With OFR2, we obtain for L12 Rh3Zr an isotropic modulus of rigidity of 124 GPa, an orientation-averaged Young's modulus of 316 GPa, a Poisson's ratio of a randomly oriented polycrystal of 0.276, a c11 of 352 GPa, a c12 of 176 GPa and a c13 of 176 GPa.
Calculations on AlB2-type TaB2 (space group P6/mmm) with optB88-vdW yield an isotropic modulus of rigidity of 185 GPa, an orientation-averaged Young's modulus of 459 GPa, a Poisson's ratio of a randomly oriented polycrystal of 0.244, a c11 of 582 GPa, a c12 of 142 GPa and a c13 of 212 GPa. As measured, it has a shear modulus of 228 GPa (powder) and a Young's modulus of 550 GPa.
With r2SCAN, we obtain for berndtite (tin disulfide) (space group P-3m1) an isotropic modulus of rigidity of 17.1 GPa, an orientation-averaged Young's modulus of 41.9 GPa, a Poisson's ratio of a randomly oriented polycrystal of 0.222, a c11 of 126 GPa, a c12 of 32.2 GPa and a c13 of 4.7 GPa.
With r2SCAN, we obtain for cubic BeTe (beryllium telluride) (space group F-43m) an isotropic modulus of rigidity of 42.4 GPa, a c11 of 100 GPa, a c12 of 38.1 GPa, a c13 of 38.1 GPa, a c33 of 100 GPa and a c44 of 52.0 GPa. Experimentally, BeTe (F-43m) has a C11 of 89 GPa (film, Raman frequencies of folded acoustic phonons).
Calculations on braunite Mn7SiO12 with revPBE yield an isotropic modulus of rigidity of 64.2 GPa, an orientation-averaged Young's modulus of 169 GPa, a Poisson's ratio of a randomly oriented polycrystal of 0.318, a c11 of 227 GPa, a c12 of 110 GPa and a c13 of 114 GPa.
Calculations on indium antimonide-I with optB88-vdW yield an isotropic modulus of rigidity of 18.9 GPa, an orientation-averaged Young's modulus of 48.5 GPa, a Poisson's ratio of a randomly oriented polycrystal of 0.286, a c11 of 54.4 GPa, a c12 of 29.6 GPa and a c13 of 29.6 GPa. As measured, it has a shear modulus of 22.1 GPa (isotropic average of measured elastic constants), a Young's modulus of 61.9 GPa (zincblende, isotropic polycrystal average), a Poisson's ratio of 0.298 (isotropic average of measured elastic constants), a C11 of 67.2 GPa (zincblende, 298 K) and a C12 of 36.7 GPa (single crystal, 298 K, adiabatic).
Calculations on monoclinic VNaSi2O6 (space group C2/c) with revPBE+D3 yield an isotropic modulus of rigidity of 68.7 GPa, an orientation-averaged Young's modulus of 172 GPa, a Poisson's ratio of a randomly oriented polycrystal of 0.248, a c11 of 227 GPa, a c12 of 87.3 GPa and a c13 of 51.8 GPa.
Calculations on alpha-boron suboxide with rev-vdW-DF2 yield an isotropic modulus of rigidity of 206 GPa, an orientation-averaged Young's modulus of 475 GPa, a Poisson's ratio of a randomly oriented polycrystal of 0.154, a c11 of 585 GPa, a c12 of 125 GPa and a c13 of 52.4 GPa. In the lab, it shows a shear modulus of 204 GPa and a Young's modulus of 459 GPa (ceramic, 298 K, with <1% B2O3, extrapolated to zero porosity).